Nb₄TaVC₂N₄ (space group Cm, No. 8), +2% strain applied along the [100] axis by DFT (LDA) => density of states within about 0.4 eV of the Fermi level 0.494 states/eV per atom
δ-molybdenum mononitride (space group P6₃mc, No. 186), -2% strain applied along the [0001] axis by DFT-r2SCAN (remark: doubtful: the average over energy may be far from the value at the Fermi level itself, and can even change the other way) => density of states within about 0.4 eV of the Fermi level 0.353 states/eV per atom
W₂TaMoP₄ (space group P6̄m2, No. 187) by revPBE => density of states within about 0.4 eV of the Fermi level 0.403 states/eV per atom
TaSi₂C₃ (space group P3m1, No. 156), -0.8% equibiaxial strain in (0001) by DFT-PBEsol => density of states within about 0.4 eV of the Fermi level 0.217 states/eV per atom, energy relative to the unstrained cell 2.196 meV/atom, mean in-plane stress, positive in tension -3.725 GPa
ZnCuRh₄O₈ (space group F4̄3m, No. 216), -3.6% biaxial (111) strain at constant perpendicular cell length by PBE+U => density of states within about 0.4 eV of the Fermi level 0.381 states/eV per atom, energy relative to the unstrained cell 37.90 meV/atom, mean in-plane stress, positive in tension -15.62 GPa
Ta₂Nb₂ZrMoN₆ (space group P6̄, No. 174), in the unit cell of Ta₂Nb₂VMoN₆ by DFT-r2SCAN => density of states within about 0.4 eV of the Fermi level 0.108 states/eV per atom
W₄As₃Te₂Br₃ (space group Pm, No. 6) by PBE+D3(BJ) => density of states within about 0.4 eV of the Fermi level 0.504 states/eV per atom
antiperovskite Mn₃ZnC (space group Pm3̄m, No. 221), FM spin arrangement by LAK => density of states within about 0.4 eV of the Fermi level 0.388 states/eV per atom, spin polarisation near the Fermi level -7.91 %, largest spin moment on one atom 3.372 μB; vs experimental value: Mn3ZnC (Pm-3m): ordered moment = 1.3 μB (powder, for Mn, 295 K, neutron diffraction)
RhIr₃O₈ (space group Cmmm, No. 65), [001]–[010] shear strain: +1.12% by DFT-PBEsol => density of states within about 0.4 eV of the Fermi level 0.479 states/eV per atom, energy relative to the unstrained cell 0.458 meV/atom, shear stress 1.226 GPa
Ca3MnReSe7 (space group I4mm) by DFT-PBEsol => density of states within about 0.4 eV of the Fermi level 0.512 states/eV per atom, spin polarisation near the Fermi level -6.01 %, largest spin moment on one atom 3.501 μB
Mg₁₄AlSb (space group P6̄m2, No. 187), -1.2% equibiaxial strain in (101̄0) by DFT-r2SCAN => density of states within about 0.4 eV of the Fermi level 0.360 states/eV per atom
Ni4Bi3Sb (space group P-6m2) by DFT-r2SCAN => density of states within about 0.4 eV of the Fermi level 0.573 states/eV per atom